First-principles data

| Crystal | Space group | System | observed | Functional | Result |
|---|---|---|---|---|---|
| Mg1 S2 Zn1 | P-4m2 | - | - | PBEsol | mass density 3.063 g/cm^3; mean NN distance 2.362 Å; average nearest-neighbor distance around Zn (CN = 4) 2.339 Å; average nearest-neighbor distance around Mg (CN = 4) 2.430 Å |
| rock-salt PbSe | - | - | smallest direct gap 0.29 eV (rocksalt, 300 K) | B3PW91 | theoretical Eg (direct) 1.131 eV |
| Ga-I | - | +1% uniaxial deformation along [100] | - | PET-OMAD-S (machine-learned potential) | E_strain 0.277 meV/atom; uniaxial stress σ (positive in tension) 0.475 GPa |
| N1 Ti1 W1 | P4/nmm | - | - | PBEsol | elastic stiffness constant C33 341.4 GPa; elastic stiffness constant C44 75.23 GPa; Drude plasma energy ħω_p averaged over directions 5.255 eV; Drude ħω_p (ab-plane component) 6.221 eV; unscreened plasma frequency along c 2.329 eV; directionally averaged resistivity–mean free path product 7.821 10⁻¹⁶ Ω m² |
| Al3 Ir1 Ni1 Ru1 | P4mm | - | - | PBEsol | elastic stiffness constant C33 370.6 GPa; elastic stiffness constant C44 126.3 GPa; Poisson's ratio (Voigt–Reuss–Hill average) 0.262; longitudinal sound velocity vl (polycrystalline) 6.300 km s⁻¹; polycrystalline transverse sound velocity 3.580 km s⁻¹; Debye temperature from elastic constants 506.7 K |
| TiTaCu2 | P-6m2 | - | - | WC | D(E) averaged from about 0.2 eV below to about 0.2 eV above EF 1.025 states/eV per atom |
| wurtzite ZnSe | P63mc | at 2 GPa | ZnSe (P63mc) at ambient pressure: volume 22.39 Å³/atom (diffraction) | Stillinger-Weber (force field) | atomic volume 22.1 Å³ per atom |
| In1 N2 Sc1 | P-4m2 | - | - | PBEsol | static k value 12.3 |
| Ag | - | (001)-plane biaxial strain: -0.75% | unstrained Ag (Fm-3m): plasma energy 9.01 eV, plasma energy 9.02 eV (Drude fit to optical data) | WC | avg. Fermi velocity vF 14.14 10⁵ m/s; Drude plasma energy ħω_p averaged over directions 9.209 eV; Drude ħω_p (ab-plane component) 9.207 eV; unscreened plasma frequency along c 9.214 eV; directionally averaged resistivity–mean free path product 8.356 10⁻¹⁶ Ω m²; resistivity–mean free path product in the basal plane 8.375 10⁻¹⁶ Ω m² |
| C1 N1 Na1 O1 | R3m | - | volume 13.93 Å³/atom (diffraction) | LDA | atomic volume 12.9 Å³ per atom |
| Ag2 Co1 Cu1 | Fm-3m | - | - | PBEsol | mass density 10.11 g/cm^3; mean NN distance 2.623 Å; unit-cell parameter a 6.058 Å; average of the 8 shortest interatomic distances from the Ag site 2.623 Å |
| Al2 B6 Ti1 | R-3m | - | - | PET-OMAD-S (machine-learned potential) | compression modulus 219 GPa |